Simulation summary

* tetragonal LaIrSi₃ (lanthanum iridium silicide) (I4mm, tetragonal), ε_biax = -2% in the (001) plane: DFT-PBE electronic density of states near the Fermi level (within about 0.2 eV) 0.314 states/eV per atom, ΔE vs. the undeformed cell 10.41 meV/atom, ⟨σ_∥⟩ (tension positive) -4.676 GPa
* body-centered cubic sodium: DFT-r2SCAN electronic density of states near the Fermi level (within about 0.2 eV) 0.442 states/eV per atom, Fermi velocity averaged over the Fermi surface 11.21 10⁵ m/s, orientationally averaged unscreened plasma frequency 6.114 eV, bulk resistivity × MFP, directional mean 14.30 10⁻¹⁶ Ω m² [lab value: plasma energy = 5.7 eV (Drude fit to optical data)]
* hexagonal intermetallic NbPt (P6₃/mmc, hexagonal): DFT-PBEsol electronic density of states near the Fermi level (within about 0.2 eV) 1.008 states/eV per atom, Fermi velocity averaged over the Fermi surface 3.453 10⁵ m/s, orientationally averaged unscreened plasma frequency 4.719 eV, free-carrier plasma energy in the ab plane 4.735 eV, ħω_p,c 4.687 eV, bulk resistivity × MFP, directional mean 8.530 10⁻¹⁶ Ω m²
* rock-salt HfC (Fm-3m), -0.5% biaxial strain in the (110) plane: DFT-PBE electronic density of states near the Fermi level (within about 0.2 eV) 0.142 states/eV per atom, orientationally averaged unscreened plasma frequency 3.503 eV, bulk resistivity × MFP, directional mean 27.97 10⁻¹⁶ Ω m², ΔE vs. the undeformed cell 1.090 meV/atom, ⟨σ_∥⟩ (tension positive) -2.746 GPa
* WC-type niobium mononitride (P6̄m2, hexagonal), ε_biax = +2% in the (112̄0) plane: DFT-PBE electronic density of states near the Fermi level (within about 0.2 eV) 0.107 states/eV per atom, ΔE vs. the undeformed cell 18.34 meV/atom, ⟨σ_∥⟩ (tension positive) 13.05 GPa
* L10 titanium aluminide: DFT (LDA) electronic density of states near the Fermi level (within about 0.2 eV) 0.870 states/eV per atom, Fermi velocity averaged over the Fermi surface 3.835 10⁵ m/s
* tetragonal intermetallic AuInBi (P4/nmm, tetragonal), same cell size and shape as AuInSb: DFT-r2SCAN electronic density of states near the Fermi level (within about 0.2 eV) 0.363 states/eV per atom
* tetragonal intermetallic RhCuIn₂ (P4/mmm, tetragonal): DFT-r2SCAN electronic density of states near the Fermi level (within about 0.2 eV) 0.433 states/eV per atom, Fermi velocity averaged over the Fermi surface 6.053 10⁵ m/s, orientationally averaged unscreened plasma frequency 5.832 eV, free-carrier plasma energy in the ab plane 5.460 eV, ħω_p,c 6.512 eV, bulk resistivity × MFP, directional mean 11.44 10⁻¹⁶ Ω m²
* L12 TiPd₃, +1.6% strain along [001], no Poisson relaxation: DFT-r2SCAN (remark: doubtful) electronic density of states near the Fermi level (within about 0.2 eV) 0.334 states/eV per atom
* rock-salt HfN (Fm-3m), at 12 GPa: DFT (LDA) electronic density of states near the Fermi level (within about 0.2 eV) 0.281 states/eV per atom, Fermi velocity averaged over the Fermi surface 11.61 10⁵ m/s
* Ti3Ta3Al2 (R32): DFT-PBE electronic density of states near the Fermi level (within about 0.2 eV) 1.389 states/eV per atom
* tetragonal Ru₂Ge₃ (ruthenium germanide) (I4/mmm, tetragonal): DFT-PBEsol electronic density of states near the Fermi level (within about 0.2 eV) 0.746 states/eV per atom, spin polarisation of the electronic states near the Fermi level 5.63 %, second-order elastic constant C11 197.6 GPa, second-order elastic constant C12 206.7 GPa, second-order elastic constant C13 123.8 GPa, second-order elastic constant C33 268.1 GPa
* VWC (Pmn21): revPBE electronic density of states near the Fermi level (within about 0.2 eV) 0.509 states/eV per atom
* tetragonal TaTiWC₃ (tantalum titanium tungsten carbide) (I4mm, tetragonal): MS2 electronic density of states near the Fermi level (within about 0.2 eV) 0.298 states/eV per atom
* hexagonal WC (P-6m2), -1.2% uniaxial strain along [0001]: DFT-PBE electronic density of states near the Fermi level (within about 0.2 eV) 0.155 states/eV per atom, Fermi velocity averaged over the Fermi surface 5.258 10⁵ m/s, orientationally averaged unscreened plasma frequency 3.362 eV, free-carrier plasma energy in the ab plane 3.509 eV, ħω_p,c 3.047 eV, bulk resistivity × MFP, directional mean 23.99 10⁻¹⁶ Ω m²
* β-tin (I4₁/amd, tetragonal): DFT-PBE electronic density of states near the Fermi level (within about 0.2 eV) 0.502 states/eV per atom, Fermi velocity averaged over the Fermi surface 12.35 10⁵ m/s, orientationally averaged unscreened plasma frequency 8.926 eV, free-carrier plasma energy in the ab plane 9.242 eV, ħω_p,c 8.260 eV, bulk resistivity × MFP, directional mean 8.348 10⁻¹⁶ Ω m²
* AlB2-type yttrium diboride: WC electronic density of states near the Fermi level (within about 0.2 eV) 0.324 states/eV per atom, Fermi velocity averaged over the Fermi surface 6.050 10⁵ m/s
* hcp titanium: DFT-PBE electronic density of states near the Fermi level (within about 0.2 eV) 1.043 states/eV per atom, Fermi velocity averaged over the Fermi surface 2.792 10⁵ m/s
* cubic intermetallic ScNi₂Sn (Fm3̄m, cubic), same cell size and shape as ScNi₂Ga: DFT-PBEsol electronic density of states near the Fermi level (within about 0.2 eV) 0.574 states/eV per atom, Fermi velocity averaged over the Fermi surface 3.836 10⁵ m/s, maximum local spin moment 0.000 Bohr magnetons
* fcc palladium, at 10 GPa: DFT-PBE electronic density of states near the Fermi level (within about 0.2 eV) 2.138 states/eV per atom, Fermi velocity averaged over the Fermi surface 2.907 10⁵ m/s, orientationally averaged unscreened plasma frequency 7.377 eV, bulk resistivity × MFP, directional mean 4.164 10⁻¹⁶ Ω m² [lab value: Pd (Fm-3m) at ambient pressure: plasma energy = 5.46 eV (Drude fit by eye to infrared optical constants)]
* hexagonal intermetallic Ni₃Pd (P6₃/mmc, hexagonal): DFT-PBEsol electronic density of states near the Fermi level (within about 0.2 eV) 1.923 states/eV per atom, spin polarisation of the electronic states near the Fermi level -82.71 %, arithmetic mean of the Voigt and Reuss shear moduli 69.92 GPa, Hill Young's modulus E_H 189.5 GPa, second-order elastic constant C11 327.4 GPa, second-order elastic constant C12 171.0 GPa
* NaAlSi (P4/nmm): DFT-PBEsol electronic density of states near the Fermi level (within about 0.2 eV) 0.140 states/eV per atom, orientationally averaged unscreened plasma frequency 1.981 eV, free-carrier plasma energy in the ab plane 2.410 eV, ħω_p,c 0.398 eV, bulk resistivity × MFP, directional mean 59.00 10⁻¹⁶ Ω m², resistivity–mean free path product in the basal plane 40.71 10⁻¹⁶ Ω m²
* hexagonal WNbC₂ (tungsten niobium carbide) (P6̄m2, hexagonal), same cell size and shape as TaNbC₂: DFT-r2SCAN electronic density of states near the Fermi level (within about 0.2 eV) 0.512 states/eV per atom, Fermi velocity averaged over the Fermi surface 3.651 10⁵ m/s, orientationally averaged unscreened plasma frequency 4.311 eV, free-carrier plasma energy in the ab plane 5.095 eV, ħω_p,c 1.959 eV, bulk resistivity × MFP, directional mean 11.46 10⁻¹⁶ Ω m²
* hexagonal intermetallic TaGa₂ (P6/mmm, hexagonal): DFT-PBE electronic density of states near the Fermi level (within about 0.2 eV) 0.530 states/eV per atom, Fermi velocity averaged over the Fermi surface 4.324 10⁵ m/s
* IrAl3 (P63/mmc), -4.5% biaxial strain in the (0001) plane: r2SCAN+SOC electronic density of states near the Fermi level (within about 0.2 eV) 0.203 states/eV per atom, ΔE vs. the undeformed cell 97.96 meV/atom, ⟨σ_∥⟩ (tension positive) -25.10 GPa
* CrB-type nickel monoboride, (100) in-plane biaxial strain of -3.6%, no out-of-plane cell relaxation: DFT-PBEsol electronic density of states near the Fermi level (within about 0.2 eV) 0.265 states/eV per atom, Fermi velocity averaged over the Fermi surface 4.611 10⁵ m/s, orientationally averaged unscreened plasma frequency 4.881 eV, bulk resistivity × MFP, directional mean 11.52 10⁻¹⁶ Ω m², ΔE vs. the undeformed cell 46.33 meV/atom, ⟨σ_∥⟩ (tension positive) -28.76 GPa
* TaNbSi2 (Fm-3m): DFT-PBEsol electronic density of states near the Fermi level (within about 0.2 eV) 0.759 states/eV per atom, Fermi velocity averaged over the Fermi surface 4.818 10⁵ m/s, orientationally averaged unscreened plasma frequency 6.075 eV, bulk resistivity × MFP, directional mean 7.651 10⁻¹⁶ Ω m²
* trigonal WAlN₂ (tungsten aluminum nitride) (P3m1, trigonal): DFT-r2SCAN electronic density of states near the Fermi level (within about 0.2 eV) 0.650 states/eV per atom, Fermi velocity averaged over the Fermi surface 2.417 10⁵ m/s, orientationally averaged unscreened plasma frequency 3.415 eV, free-carrier plasma energy in the ab plane 3.220 eV, ħω_p,c 3.776 eV, bulk resistivity × MFP, directional mean 11.84 10⁻¹⁶ Ω m²
* B1 titanium monocarbide, ε_biax = -1.2% in the (001) plane: rev-vdW-DF2 electronic density of states near the Fermi level (within about 0.2 eV) 0.148 states/eV per atom, orientationally averaged unscreened plasma frequency 3.606 eV, free-carrier plasma energy in the ab plane 3.611 eV, ħω_p,c 3.597 eV, bulk resistivity × MFP, directional mean 23.14 10⁻¹⁶ Ω m², resistivity–mean free path product in the basal plane 23.26 10⁻¹⁶ Ω m²
* NaCl-type lutetium monosulfide, ε_biax = -0.75% in the (001) plane: DFT-r2SCAN electronic density of states near the Fermi level (within about 0.2 eV) 0.395 states/eV per atom, Fermi velocity averaged over the Fermi surface 9.743 10⁵ m/s, orientationally averaged unscreened plasma frequency 7.471 eV, free-carrier plasma energy in the ab plane 7.495 eV, ħω_p,c 7.423 eV, bulk resistivity × MFP, directional mean 9.299 10⁻¹⁶ Ω m²
* fluorite-type PtGa₂ (Fm3̄m, cubic), same cell size and shape as AuGa₂: DFT-PBE electronic density of states near the Fermi level (within about 0.2 eV) 0.469 states/eV per atom, Fermi velocity averaged over the Fermi surface 8.510 10⁵ m/s, arithmetic mean of the Voigt and Reuss shear moduli 21.37 GPa, Hill Young's modulus E_H 57.40 GPa, second-order elastic constant C11 83.79 GPa, second-order elastic constant C12 49.47 GPa
* trigonal PbGaSiH (P3m1, trigonal): DFT-r2SCAN (remark: doubtful: it relaxed to a cell whose proportions differ from the given one's by over 8%) electronic density of states near the Fermi level (within about 0.2 eV) 0.240 states/eV per atom, Fermi velocity averaged over the Fermi surface 5.546 10⁵ m/s